Task: estimate the N12 result for AlB2-type VB<sub>2</sub> (P6/mmm) (uniaxial ε_[0001] = +3%, ε<sub>⊥</sub> = 0) (remark: without LO-TO splitting).
Answer: top zone-centre optical mode 921 cm^-1

Q: What does rVV10 give for GeSbS<sub>3</sub> (R-3) (remark: without LO-TO splitting)?
A: The top zone-centre optical mode is 355 cm^-1.

In experiments on unstrained Ge (diamond cubic, Fd-3m), the highest zone-centre phonon is 300.5 cm⁻¹ (300 K, micro-Raman spectroscopy).
Task: estimate the Tersoff (force field) result for 4H-Ge (P63/mmc) (+1.2% biaxial strain in the (11-20) plane) (remark: without LO-TO splitting).
Answer: top zone-centre optical mode 327 cm^-1

Q: What does r²SCAN give for ZrZnN<sub>2</sub> (I-42d) (remark: without LO-TO splitting)?
A: The top zone-centre optical mode is 728 cm^-1.

Q: What does GGA-PBEsol give for Fe<sub>3</sub>MoSi<sub>2</sub> (P4/mmm) (under uniaxial strain of -0.8% in the [001] direction) (remark: without LO-TO splitting)?
A: The top zone-centre optical mode is 459 cm^-1.

Task: estimate the GGA-PBEsol result for Pb<sub>2</sub>Mg<sub>2</sub>Cs<sub>4</sub>As<sub>3</sub>P (Fmm2) (same cell size and shape as Cs<sub>4</sub>Mg<sub>2</sub>Cd<sub>2</sub>As<sub>3</sub>P) (remark: without LO-TO splitting).
Answer: top zone-centre optical mode 237 cm^-1

Task: estimate the r²SCAN result for In<sub>8</sub>As<sub>7</sub>Sb (P-4m2) (remark: without LO-TO splitting).
Answer: top zone-centre optical mode 219 cm^-1

Task: estimate the r²SCAN result for SrPdO3 (C2/m) (+2% biaxial strain in the (010) plane, other dimensions held) (remark: without LO-TO splitting).
Answer: top zone-centre optical mode 603 cm^-1

Q: What does GGA-PBEsol give for NaK<sub>2</sub>I<sub>2</sub>Br (Immm) (remark: without LO-TO splitting)?
A: The top zone-centre optical mode is 140 cm^-1.

Task: estimate the HSE06+D3(BJ) result for ZrTe<sub>2</sub> (P6<sub>3</sub>mc) (remark: without LO-TO splitting).
Answer: top zone-centre optical mode 244 cm^-1

Q: What does GGA-PBEsol give for SrBr3 (P-1) (remark: without LO-TO splitting)?
A: The top zone-centre optical mode is 213 cm^-1.

Task: estimate the r²SCAN result for IrRuMoMg (F-43m) (remark: without LO-TO splitting).
Answer: top zone-centre optical mode 340 cm^-1

Experimentally, LiI (Fm-3m) has a highest zone-centre phonon of 144 cm⁻¹ (film, far-infrared transmission).
Task: estimate the vdW-DF2 result for LiI (P-3m1) (under uniaxial strain of +0.5% in the [1-100] direction) (remark: without LO-TO splitting).
Answer: top zone-centre optical mode 276 cm^-1

Q: What does GGA-PBEsol give for Ba<sub>2</sub>N<sub>2</sub>H (C2/c) ((001)-plane biaxial strain: -1%) (remark: without LO-TO splitting)?
A: The top zone-centre optical mode is 1336 cm^-1.

Task: estimate the HSE result for AlGa<sub>5</sub>P<sub>4</sub>Sb<sub>2</sub> (Pmm2) ((001)-plane biaxial strain: -0.75%) (remark: without LO-TO splitting).
Answer: top zone-centre optical mode 422 cm^-1

Task: estimate the GFN1-xTB (tight binding) result for InGa3As4 (Pmm2) (+0.5% biaxial strain in the (010) plane) (remark: without LO-TO splitting).
Answer: top zone-centre optical mode 243 cm^-1

Task: estimate the HSE result for Zn5S4Te (R3m) (at 1.5 GPa) (remark: without LO-TO splitting).
Answer: top zone-centre optical mode 346 cm^-1

In experiments on Si0.5Ge0.5 (diamond-type random alloy, Fd-3m), the highest zone-centre phonon is 490 cm⁻¹ (film, 300 K, Raman scattering).
Task: estimate the HSE result for SiGe (P6<sub>3</sub>mc) (remark: without LO-TO splitting).
Answer: top zone-centre optical mode 423 cm^-1

Q: What does vdW-DF give for Cu<sub>2</sub>Nb (I4/mmm) (remark: without LO-TO splitting)?
A: The top zone-centre optical mode is 203 cm^-1.

Task: estimate the SevenNet-l3i5 (machine-learned potential) result for CoV<sub>5</sub> (Cmmm) (remark: without LO-TO splitting).
Answer: top zone-centre optical mode 250 cm^-1

Q: What does Stillinger-Weber (force field) give for Zn<sub>4</sub>Se<sub>3</sub>Te (R3m) (remark: without LO-TO splitting)?
A: The top zone-centre optical mode is 327 cm^-1.

Q: What does GGA-PBEsol give for NaCsS (R-3m) (remark: without LO-TO splitting)?
A: The top zone-centre optical mode is 223 cm^-1.

Q: What does GGA-PBEsol give for In<sub>5</sub>As<sub>4</sub>Sb (I-4) (shear strain of +2.4% between the [001] and [110] directions) (remark: without LO-TO splitting)?
A: The top zone-centre optical mode is 218 cm^-1.

Q: What does r²SCAN give for RbTlS5 (Cm) (remark: without LO-TO splitting)?
A: The top zone-centre optical mode is 495 cm^-1.

Q: What does GGA-PBEsol give for Al<sub>4</sub>GaInN<sub>3</sub>P<sub>3</sub> (Cm) (under uniaxial strain of -1.5% in the [100] direction) (remark: without LO-TO splitting)?
A: The top zone-centre optical mode is 698 cm^-1.

Task: estimate the GGA-PBEsol result for Zn<sub>5</sub>Hg<sub>2</sub>S<sub>5</sub>Te<sub>2</sub> (R3m) (remark: without LO-TO splitting).
Answer: top zone-centre optical mode 328 cm^-1

Q: What does SevenNet-0 (machine-learned potential) give for MoTa<sub>5</sub> (P-3m1) (remark: without LO-TO splitting)?
A: The top zone-centre optical mode is 133 cm^-1.

Q: What does GGA-PBEsol give for CrV<sub>3</sub>Zr<sub>4</sub>Ge<sub>4</sub> (C2/m) (at 10 gigapascals) (remark: without LO-TO splitting)?
A: The top zone-centre optical mode is 342 cm^-1.

Q: What does GGA-PBEsol give for La4Ru4Si3Ge (I4mm) (at 1 GPa) (remark: without LO-TO splitting)?
A: The top zone-centre optical mode is 360 cm^-1.

Q: What does r²SCAN give for ScYLi<sub>2</sub>SeS<sub>3</sub> (Pm) (remark: without LO-TO splitting)?
A: The top zone-centre optical mode is 334 cm^-1.

Measurements on MoS2 (P63/mmc) find a highest zone-centre phonon of 470 cm⁻¹ (300 K, infrared reflectivity).
Q: What does LDA give for 3R-MoS2 (R3m) (remark: without LO-TO splitting)?
A: The top zone-centre optical mode is 470 cm^-1.

Task: estimate the HSE03 result for ScInS2 (P63/mmc) (remark: without LO-TO splitting).
Answer: top zone-centre optical mode 374 cm^-1